First-principles data

At the DFT (PBEsol) level, Co$_{2}$Li$_{3}$O$_{6}$V (space group No. 12) (-1% strain applied along the [010] axis) shows a net spin moment of 0.17 μB/atom.
At the DFT (PBEsol) level, Fe$_{2}$TaV (space group No. 123) shows a net spin moment of 0.10 μB/atom.
According to DFT (r2SCAN), Mn2SeTe (space group P2/m) (+3% uniaxial strain along [001]) has a net spin moment of 0.00 μB/atom.
At the DFT (r2SCAN) level, RbMnTlF6 (space group Imma) shows a net spin moment of 0.00 μB/atom.
At the SCAN level, LaMnSi$_{2}$ (space group No. 63) (under biaxial strain of -1% in the (100) plane) shows a net spin moment of 0.50 μB/atom. Measurements on unstrained LaMnSi2 (Cmcm) find a saturation moment per atom of 0.45 μB (powder, 4.2 K, magnetisation extrapolated to infinite field).
According to LAK, ordered Ta$_{0.5}$Nb$_{0.5}$Co$_{2}$ (space group No. 187) (moments aligned ferromagnetically) has a net spin moment of 1.36 μB/atom.
According to DFT (PBE), FeGaLa$_{2}$O$_{6}$ (space group No. 148) has a net spin moment of 0.50 μB/atom.
At the DFT (PBE) level, CoRu3Si4 (space group Pm) shows a net spin moment of 0.07 μB/atom.
At the WC level, CrSe (space group No. 194) (remark: not the ground state) shows a net spin moment of 1.63 μB/atom.
According to LAK, cattierite (CoS$_{2}$) has a net spin moment of 0.33 μB/atom. In experiments on CoS2 (Pa-3), the saturation moment per atom is 0.28 μB (bulk, printed per Co atom).
At the DFT (PBEsol) level, CuOTeV (space group No. 129) (under biaxial strain of +0.5% in the (001) plane) shows a net spin moment of 0.52 μB/atom.
At the DFT (PBE) level, Fe$_{2}$Ni$_{3}$Pt$_{3}$ (space group No. 12) (under biaxial strain of +1% in the (001) plane) shows a net spin moment of 1.07 μB/atom.
At the AM05 level, AlB$_{2}$Mn$_{2}$ MAB phase shows a net spin moment of 0.13 μB/atom.
According to optB88-vdW, BiMnS$_{3}$ (space group No. 12) has a net spin moment of 0.00 μB/atom.
At the DFT (r2SCAN) level, Fe$_{2}$H$_{2}$Th (space group No. 191) shows a net spin moment of 0.89 μB/atom.
According to DFT (PBEsol), Fe (space group Fm-3m) (remark: doubtful) has a net spin moment of 0.39 μB/atom. Experimentally, Fe (bcc, Im-3m) has a saturation moment per atom of 2.2 μB (0 K).